Calculated properties

Q: What does PBEsol give for ScBa2O3Cl [P4/nmm, No. 129]?
A: The atomic volume is 18.2 Å3/atom.

Task: estimate the PBEsol result for ZnLiCsSe2 [I-4m2, No. 119].
Answer: bulk modulus K 29 GPa

Task: estimate the AM05 result for ZrZnCu2S2Te2 [Fmm2, No. 42] (at 4 GPa).
Answer: calculated electronic band gap 0.65 eV

Q: What does r2SCAN give for In2AlZn3Y3La3 [Imm2, No. 44]?
A: The lowest ω_opt(Γ) (< 0 if imaginary) is 38.32 1/cm.

Q: What does HSE06 give for wurtzite MgSe [P63mc]?
A: The atomic volume is 26.3 Å3/atom.

Q: What does PET-MAD-S 1.6 (machine-learned potential) give for CrV2Nb3 [Cmmm, No. 65] (+1.2% biaxial strain in the (001) plane)?
A: The lowest ω_opt(Γ) (< 0 if imaginary) is 120.9 1/cm.

Task: estimate the WC result for delta-WN [P-6m2, No. 187] (+0.75% shear strain between [0001] and [1-100]).
Answer: calculated electronic band gap 0.00 eV

Task: estimate the r2SCAN result for Sb3Se2 [R-3m, No. 166] (-3.6% biaxial strain in the (0001) plane).
Answer: lowest ω_opt(Γ) (< 0 if imaginary) 23.37 1/cm

Task: estimate the rVV10 result for PtSnVSe6 [Cm, No. 8] (remark: without LO-TO splitting).
Answer: maximum zone-center phonon frequency (no LO-TO splitting) 224 1/cm

Q: What does LDA give for GaAlLu2N4 [C2/m, No. 12]?
A: The hole conductivity effective mass (directional harmonic mean) is 0.447 m_0.

Q: What does PBEsol give for hcp Re [P63/mmc]?
A: The atomic volume is 14.6 Å3/atom.
Measurements on it find a volume of 14.71 Å³/atom (diffraction).

Task: estimate the HSE06 result for GaRb2H5 [I4mm, No. 107].
Answer: atomic volume 18.6 Å3/atom

Task: estimate the HSE06+D3(BJ) result for Mo3ZrS6Te2 [P3m1, No. 156].
Answer: formation energy from the elements -0.95 eV per atom

Task: estimate the r2SCAN result for Ag2CaGe2 [I4/mmm, No. 139] (+2% uniaxial strain along [110]).
Answer: mean lateral strain ε_lat -0.648 %

Task: estimate the r²SCAN+SOC result for SrBaSbI [R3m, No. 160].
Answer: formation energy from the elements -1.68 eV per atom

Q: What does HSE06 give for ZnCa3N2O [P4/mmm, No. 123]?
A: The calculated electronic band gap is 1.51 eV.

Task: estimate the PBEsol result for BeBa2N2 [I4/mmm, No. 139] (+1.5% uniaxial strain along [100]).
Answer: atomic volume 19.9 Å3/atom

Q: What does HSE12s+SOC give for AlB2-type ZrB2 [P6/mmm]?
A: The calculated electronic band gap is 0.00 eV.

Q: What does r2SCAN give for In2La3 [I4/mmm, No. 139]?
A: The formation energy from the elements is -0.48 eV per atom.

Task: estimate the TM result for MgZnS2 [R3m] (-1.5% biaxial strain in the (0001) plane).
Answer: strain energy per atom 3.922 meV atom⁻¹ and mean in-plane stress (negative in compression) -2.073 GPa

Task: estimate the r2SCAN result for Ti2CaO4 [Cmcm, No. 63].
Answer: a 3.074 Å, lattice constant b 9.698 Å, c-axis length 10.03 Å, calculated density 4.438 g/cm^3, avg. NN distance r_NN 2.044 Å and mean nearest-neighbour (NN) distance of calcium for a coordination number of 6 2.359 Å
Experiment gives it a = 3.136, b = 9.727, c = 9.976 Å (diffraction, on the paper's own axes).

Q: What does r2SCAN give for Al2ZnZr [P4/mmm, No. 123] (on the lattice of ZrAuAl2)?
A: The average DOS within approximately ±0.2 eV of the Fermi level is 0.240 states/eV per atom.

Task: estimate the HSE06 result for AlPtRhMg [F-43m, No. 216].
Answer: calculated electronic band gap 0.00 eV

Task: estimate the PBEsol result for PbNi2Ta [Fm-3m, No. 225].
Answer: average DOS within approximately ±0.2 eV of the Fermi level 0.468 states/eV per atom, average v_F 4.650 10⁵ m/s, Voigt–Reuss–Hill shear modulus 35.47 GPa, VRH Young's modulus 99.96 GPa, stiffness matrix element C11 201.9 GPa and stiffness matrix element C12 174.2 GPa